[HSE] SrAg5 (space group P6/mmm, #191), +3% biaxial strain in the (11-20) plane (remark: without LO-TO splitting): highest zone-center phonon frequency = 176 cm⁻¹
[r²SCAN+D3(BJ)] rhombohedral perovskite BiAlO3, +6.75% shear strain between [1-100] and [11-20] (remark: without LO-TO splitting): highest zone-center phonon frequency = 755 cm⁻¹
[PET-MAD-S 1.6 (machine-learned potential)] δ-AuSn (space group P63/mmc), -1% uniaxial strain along [0001] (remark: without LO-TO splitting): highest zone-center phonon frequency = 167 cm⁻¹
[GGA-PBEsol] MgFePt2 (space group P4/mmm), -0.5% biaxial strain in the (001) plane (remark: without LO-TO splitting): highest zone-center phonon frequency = 307 cm⁻¹
[r²SCAN] Al4Pb (space group I4/m, #87) (remark: without LO-TO splitting): highest zone-center phonon frequency = 272 cm⁻¹
[HSEsol] LaIrZn (space group P-6m2), +0.8% uniaxial strain along [1-100] (remark: without LO-TO splitting): highest zone-center phonon frequency = 224 cm⁻¹
[r²SCAN] CsRbAuI (space group F-43m, #216) (remark: without LO-TO splitting): highest zone-center phonon frequency = 71 cm⁻¹
[BLYP] NaHf2N3 (space group P-3m1), +1% biaxial strain in the (0001) plane, other dimensions held (remark: without LO-TO splitting): highest zone-center phonon frequency = 604 cm⁻¹
[r²SCAN+rVV10] AlSiTe (space group R-3m, #166) (remark: without LO-TO splitting): highest zone-center phonon frequency = 487 cm⁻¹
[HSE06+D3] CuAu-ordered CuAlSe2 (space group P-4m2), -0.8% uniaxial strain along [110] (remark: without LO-TO splitting): highest zone-center phonon frequency = 385 cm⁻¹
[PET-MAD-S 1.6 (machine-learned potential)] Hf3TiRh2 (space group P4/mmm) (remark: without LO-TO splitting): highest zone-center phonon frequency = 226 cm⁻¹
[GGA-PBEsol] rock-salt SrO (space group Fm-3m) (remark: without LO-TO splitting): highest zone-center phonon frequency = 206 cm⁻¹ [experiment: highest zone-centre phonon 224.2 cm⁻¹ (TO mode)]
[GGA-PBEsol] TaWMo3 (space group I4mm) (remark: without LO-TO splitting): highest zone-center phonon frequency = 271 cm⁻¹
[r²SCAN+D3(BJ)] NaBaSF (space group P4/nmm, #129) (remark: without LO-TO splitting): highest zone-center phonon frequency = 327 cm⁻¹
[r²SCAN+D3(BJ)] InGa3Te3S (space group P3m1, #156), -1% biaxial strain in the (0001) plane (remark: without LO-TO splitting): highest zone-center phonon frequency = 294 cm⁻¹
[r²SCAN+D3(BJ)] AlGa3O4F4 (space group P3m1, #156) (remark: without LO-TO splitting): highest zone-center phonon frequency = 726 cm⁻¹
[MACE-MPA-0 (machine-learned potential)] TaO (tantalum monoxide) (space group R-3m, #166), at 4 GPa (remark: without LO-TO splitting): highest zone-center phonon frequency = 349 cm⁻¹
[PET-OMAD-S (machine-learned potential)] Ti3Mo2Ge3C8 (space group P3m1, #156), on the lattice of Ti3Mo2Si3C8 (remark: without LO-TO splitting): highest zone-center phonon frequency = 759 cm⁻¹
[HSE] hexagonal gadolinium oxide (space group P-3m1, #164), -2.4% biaxial strain in the (10-10) plane (remark: without LO-TO splitting): highest zone-center phonon frequency = 493 cm⁻¹ [experiment: unstrained Gd2O3 (Ia-3): highest zone-centre phonon 569 cm⁻¹ (powder, Raman)]
[GGA-PBEsol] LiLuPdSn (space group F-43m, #216), on the lattice of LiLuNiSn (remark: without LO-TO splitting): highest zone-center phonon frequency = 394 cm⁻¹
[PET-OMAD-S (machine-learned potential)] TaMoPt2Al4 (space group Pmmm, #47) (remark: without LO-TO splitting): highest zone-center phonon frequency = 370 cm⁻¹
[HSE] BaNi3 (space group R-3m, #166) (remark: without LO-TO splitting): highest zone-center phonon frequency = 149 cm⁻¹
[MACE-MPA-0 (machine-learned potential)] Sc2CaSnO6 (space group R3, #146) (remark: without LO-TO splitting): highest zone-center phonon frequency = 620 cm⁻¹
[PET-OMat-S (machine-learned potential)] CaBi (space group P6_3/mmc, #194), -0.8% biaxial strain in the (0001) plane (remark: without LO-TO splitting): highest zone-center phonon frequency = 176 cm⁻¹
[PET-OMat-S (machine-learned potential)] Y2CuAl (space group Fm-3m) (remark: without LO-TO splitting): highest zone-center phonon frequency = 240 cm⁻¹
[MACE-MPA-0 (machine-learned potential)] Ga4NAs2Sb (space group I-42m, #121), at 1.5 GPa (remark: without LO-TO splitting): highest zone-center phonon frequency = 353 cm⁻¹
[GGA-PBEsol] SrAgIn (space group C2/m, #12) (remark: without LO-TO splitting): highest zone-center phonon frequency = 138 cm⁻¹
[PET-OMat-S (machine-learned potential)] Ta3Tl (space group P4/mmm, #123) (remark: without LO-TO splitting): highest zone-center phonon frequency = 180 cm⁻¹
[r²SCAN] Ba2YZrO6 (space group C2/m, #12), +2.4% biaxial strain in the (001) plane, other dimensions held (remark: without LO-TO splitting): highest zone-center phonon frequency = 688 cm⁻¹
[r²SCAN] GaAl2N3 (space group Immm, #71) (remark: without LO-TO splitting): highest zone-center phonon frequency = 674 cm⁻¹
[GGA-PBEsol] Au5GaSb (space group P4/mmm, #123) (remark: without LO-TO splitting): highest zone-center phonon frequency = 190 cm⁻¹
[rigid-ion Morse (force field)] Ba2SiGeO6 (space group P2_1, #4) (remark: without LO-TO splitting): highest zone-center phonon frequency = 954 cm⁻¹